| Crystal | Space group | Case | Theory | Remark | Result | measured |
|---|---|---|---|---|---|---|
| Ag2S | Cmcm | (100) face, 7.0-Å-thick slab | GGA-PBEsol | - | CBM depth below vacuum 4.3 eV | Ag2S (P21/c): electron affinity = 3.66 eV |
| rh-In2O3 | - | - | PBEsol+D3 | - | cell volume per atom 13 Å³/atom | volume = 12.61 Å³/atom (diffraction) |
| Ga3PSb2 | P3m1 | neutral Ga interstitial, 24-atom cell | r²SCAN+rVV10 | - | density of states within about 0.4 eV of the Fermi energy 0.125 states/eV per atom | - |
| Hf5C2N3 | R-3m | (100) face, 5.6-Å-thick slab | PET-OMAD-S (machine-learned potential) | - | specific surface energy 3.7 J m⁻² | - |
| ceria (CeO2) | Fm-3m | La substituting for Ce, 25% La | HSE | doubtful | net spin magnetization integrated over the cell 0.111 μB; maximum atom-resolved spin moment 0.014 μB | - |
| Nb3Mo4 | C2/m | - | PET-MAD-S 1.6 (machine-learned potential) | - | cell volume per atom 17 Å³/atom | - |
| MgCdZn4O6 | P3m1 | - | HSE06@PBE | - | calculated largest gap near EF 2.156 eV; calculated electronic gap between occupied and empty levels 2.156 eV | - |
| B20 CoGe | P213 | Sn substituting for Ge, 1 in 16 | r²SCAN | - | calculated electronic gap between occupied and empty levels 0.000 eV | - |
| AuCuBi | P4/nmm | (100) face, 4.2-Å-thick slab | MACE-MPA-0 (machine-learned potential) | - | specific surface energy 0.6 J m⁻² | - |
| NbMoSSe3 | P3m1 | neutral Mo_Se center (site 1 of 3), supercell size: 24 atoms | rev-vdW-DF2 | - | density of states within about 0.4 eV of the Fermi energy 0.513 states/eV per atom | - |
| Ni2ZrTiO6 | R3 | Sb_Ni center (site 1 of 2), 1 out of 8 | GGA-PBE | - | cell length a 5.270 Å; unit-cell edge length c 14.12 Å; mean distance between the dopant and its 6 nearest neighbours 2.247 Å; atomic volume change ΔΩ/Ω0 3.932 % | - |
| TaMoC2 | P-6m2 | Nb_Ta center, 11.1% Nb substitution | r²SCAN | - | density of states within about 0.4 eV of the Fermi energy 0.481 states/eV per atom | - |